{"compound": "orthorhombic Ca3SiO", "space_group": "Imma", "system": "-4.5% isotropic strain within the (010) plane", "method": "GAM", "volume [Å³ per atom]": 19.7, "experimental value": "unstrained Ca3SiO (Pnma): volume = 20.98 Å³/atom (diffraction)"}
{"compound": "orthorhombic Ti5CrMn6", "space_group": "Immm", "system": "P = 5 GPa", "method": "mBEEF", "density of states within about 0.4 eV of the Fermi level [states/eV per atom]": 0.932}
{"compound": "AuCu3-type GdSn3", "method": "DFT-r2SCAN", "remark": "not the ground state", "elastic constant C44 [GPa]": 29.23, "largest spin moment on one atom [μB]": 6.775, "Poisson's ratio (Hill average)": 0.377, "longitudinal speed of sound in a polycrystal [km/s]": 3.227, "transverse speed of sound in a polycrystal [km/s]": 1.435, "elastic Debye temperature [K]": 162.7}
{"compound": "rhombohedral ScIn2Al2As5", "space_group": "R3m", "method": "DFT-PBEsol", "volume [Å³ per atom]": 25.9}
{"compound": "orthorhombic In3GaP3Sb", "space_group": "Amm2", "method": "DFT-r2SCAN", "lattice constant a [Å]": 4.219, "lattice constant b [Å]": 8.400, "lattice constant c [Å]": 11.95, "density [g/cm³]": 4.933, "mean distance to the nearest neighbour [Å]": 2.497}
{"compound": "tetragonal Au3TaTe4", "space_group": "P-42m", "method": "DFT-r2SCAN", "energy of formation [eV per atom]": -0.09}
{"compound": "triclinic C6H8B2Te4", "space_group": "P-1", "system": "P = 2 GPa", "method": "rVV10", "calculated smallest direct gap [eV]": 1.080}
{"compound": "ZnAl2O4 spinel", "space_group": "Fd-3m", "method": "G0W0+BSE", "refractive index at 589 nm with excitons": 1.781, "experimental value": "refractive index = 1.78 (single crystal, at 589 nm, 298 K)"}
{"compound": "Ba2IrZnSe6", "space_group": "Fm-3m", "method": "DFT-PBEsol", "energy of formation [eV per atom]": -0.75}
{"compound": "Ag2CuSn2", "space_group": "I4/mmm", "method": "DFT-PBEsol", "density of states within about 0.2 eV of the Fermi level [states/eV per atom]": 0.334}
{"compound": "rhombohedral Pd2Cu3Ni2", "space_group": "R3m", "method": "EAM (force field)", "remark": "without LO-TO splitting", "top optical phonon [cm⁻¹]": 267}
{"compound": "tetragonal K2CaBr4", "space_group": "I4/mmm", "method": "rMS-RPBEl", "mean electron mass [electron masses]": 0.44}